orthorhombic ordered Ti4Zn0.5Cd0.5 in Cmmm by r2SCAN+SOC => DOS near EF (about ±0.4 eV) 1.153 states/eV per atom, energy of mixing ΔE_mix (reference states: Ti4Zn and Ti4Cd, both in space group I4/mmm) 16.02 meV per atom
cubic Au2HfZn in Fm-3m by DFT (r2SCAN) => lattice constant a 6.538 angstrom, theoretical density 15.16 g/cm³, mean nearest-neighbour (NN) spacing 2.831 angstrom
orthorhombic Al2GaN3 in Immm, -1.5% equibiaxial strain in (010) by vdW-DF3-opt1 => calculated smallest direct gap 3.051 eV [measured: Al2GaN3 (alloy, P63mc): band gap = 4.87 eV (film, optical transmittance and reflectance)]
CoInSb in F-43m by MACE-MPA-0 (machine-learned potential) => polycrystalline longitudinal sound velocity 3.906 km/s, shear sound speed (polycrystalline) 2.149 km/s, θD^el 263.0 K